DFT results

According to HSE06, rhombohedral In2 S1 Se1 (space group #160) has a theoretical direct gap E_g^dir of 1.19 eV, a theoretical SOC-corrected band gap of 0.50 eV and a theoretical spin-orbit-corrected direct band-gap energy of 1.17 eV.
At the HSE06 level, monoclinic Cs2 O6 Pd1 Se2 (space group #12) shows a theoretical direct gap E_g^dir of 3.39 eV and a theoretical SOC-corrected band gap of 3.38 eV.
At the HSE06 level, monoclinic Cr1 K2 Mn2 O6 (space group #5) shows a theoretical direct gap E_g^dir of 3.00 eV.
According to HSE06, orthorhombic Br4 Cl8 Pd3 Rb6 (space group #38) has a theoretical direct gap E_g^dir of 2.76 eV and a theoretical SOC-corrected band gap of 2.71 eV.
At the HSE06 level, Na2MgHfO4 (space group P2/m) shows a theoretical direct gap E_g^dir of 5.70 eV, a theoretical SOC-corrected band gap of 5.69 eV and a theoretical spin-orbit-corrected direct band-gap energy of 5.69 eV.
At the r2SCAN+U level, triclinic Li7 Mn5 O12 (space group #2) shows a theoretical direct gap E_g^dir of 1.63 eV.
According to HSE06, orthorhombic Se4 Sr2 Zr1 (space group #55) has a theoretical direct gap E_g^dir of 1.65 eV and a theoretical SOC-corrected band gap of 1.60 eV.
At the HSE06 level, BaDy2CoO5 (space group Immm) (remark: 4f levels left out) shows a theoretical direct gap E_g^dir of 3.18 eV.
According to HSE06, rhombohedral Al1 Ge8 K5 (space group #166) has a theoretical direct gap E_g^dir of 1.71 eV and a theoretical SOC-corrected band gap of 1.62 eV.
According to HSE06, monoclinic C₁₂H₁₀Cl₃P (space group #15) has a theoretical direct gap E_g^dir of 4.60 eV and a theoretical SOC-corrected band gap of 4.53 eV.
At the HSE06 level, triclinic Bi14 O24 W1 (space group #1) shows a theoretical direct gap E_g^dir of 3.85 eV, a theoretical SOC-corrected band gap of 3.47 eV and a theoretical spin-orbit-corrected direct band-gap energy of 3.50 eV.
At the HSE06 level, monoclinic C₁₂H₂₀N₆O₈S₂Zn (space group #12) shows a theoretical direct gap E_g^dir of 3.00 eV and a theoretical SOC-corrected band gap of 3.00 eV.
According to HSE06, tetragonal P2 S6 Zr1 (space group #84) has a theoretical direct gap E_g^dir of 2.83 eV and a theoretical SOC-corrected band gap of 2.49 eV.
At the HSE06 level, monoclinic Mg1 Rb2 S6 U2 (space group #12) shows a theoretical direct gap E_g^dir of 2.31 eV.
According to HSE06, orthorhombic Br4 Cs1 Tl1 (space group #19) has a theoretical direct gap E_g^dir of 2.87 eV, a theoretical SOC-corrected band gap of 2.78 eV and a theoretical spin-orbit-corrected direct band-gap energy of 2.78 eV.
At the HSE06 level, orthorhombic Er1 F4 Tl1 (space group #63) (remark: 4f levels left out) shows a theoretical direct gap E_g^dir of 5.72 eV, a theoretical SOC-corrected band gap of 5.29 eV and a theoretical spin-orbit-corrected direct band-gap energy of 5.60 eV.
At the HSE06 level, monoclinic Cs6 H5 I1 (space group #12) shows a theoretical direct gap E_g^dir of 3.93 eV, a theoretical SOC-corrected band gap of 3.90 eV and a theoretical spin-orbit-corrected direct band-gap energy of 3.92 eV.
Measurements on Be1 Ge1 N2 (Pmc21) find a band gap of 4.9 eV (powder, diffuse reflectance). At the HSE06 level, orthorhombic Be1 Ge1 N2 (space group #33) shows a theoretical direct gap E_g^dir of 5.03 eV and a theoretical SOC-corrected band gap of 5.03 eV.
At the HSE06 level, monoclinic Li4 O6 Os1 Rh1 (space group #5) shows a theoretical direct gap E_g^dir of 2.60 eV.
At the HSE06 level, monoclinic Al2 Cl2 I6 Mn1 (space group #12) shows a theoretical direct gap E_g^dir of 3.96 eV and a theoretical SOC-corrected band gap of 3.82 eV.
At the HSE06 level, orthorhombic Ce1 Se3 Y1 (space group #63) shows a theoretical direct gap E_g^dir of 1.71 eV.
According to HSE06, monoclinic C₆H₂₂B₁₀Ge₂ (space group #13) has a theoretical direct gap E_g^dir of 5.87 eV and a theoretical SOC-corrected band gap of 5.85 eV.
At the HSE06 level, monoclinic Cl4 Na1 Sc1 (space group #15) shows a theoretical direct gap E_g^dir of 5.12 eV and a theoretical SOC-corrected band gap of 5.04 eV.
According to HSE06, tetragonal Pd4 Rb2 S17 U6 (space group #128) has a theoretical direct gap E_g^dir of 1.74 eV.
At the HSE06 level, trigonal Bi1 Cs1 I6 Mg1 (space group #149) shows a theoretical direct gap E_g^dir of 3.68 eV, a theoretical SOC-corrected band gap of 2.45 eV and a theoretical spin-orbit-corrected direct band-gap energy of 2.46 eV.
According to HSE06, monoclinic Br2 Cl3 Cs5 (space group #12) has a theoretical direct gap E_g^dir of 5.73 eV, a theoretical SOC-corrected band gap of 5.61 eV and a theoretical spin-orbit-corrected direct band-gap energy of 5.61 eV.
At the GW (G0W0 from r2SCAN) level, stillwellite-type PrGeBO5 (space group P31) (remark: 4f levels left out) shows a theoretical direct gap E_g^dir of 7.18 eV, a Z(VBM) of 0.80 and a quasiparticle weight at the conduction band minimum of 0.84.
According to HSE06, orthorhombic Cl5 K2 Pb1 Rb1 (space group #71) has a theoretical direct gap E_g^dir of 4.07 eV, a theoretical SOC-corrected band gap of 3.27 eV and a theoretical spin-orbit-corrected direct band-gap energy of 3.35 eV.
At the HSE06 level, rhombohedral Ag1 Br6 Ir1 K2 (space group #148) shows a theoretical direct gap E_g^dir of 2.15 eV, a theoretical SOC-corrected band gap of 2.05 eV and a theoretical spin-orbit-corrected direct band-gap energy of 2.05 eV.
At the r2SCAN+U level, rhombohedral K₆Na₂MnW₆O₂₄·12H₂O (space group #166) shows a theoretical direct gap E_g^dir of 2.97 eV and a theoretical SOC-corrected band gap of 2.94 eV.
According to r2SCAN, orthorhombic Ca2 S3 Sr1 (space group #71) has a theoretical direct gap E_g^dir of 3.36 eV.
According to HSE06, Sr2InUO6 (space group P21/c) has a theoretical direct gap E_g^dir of 3.90 eV.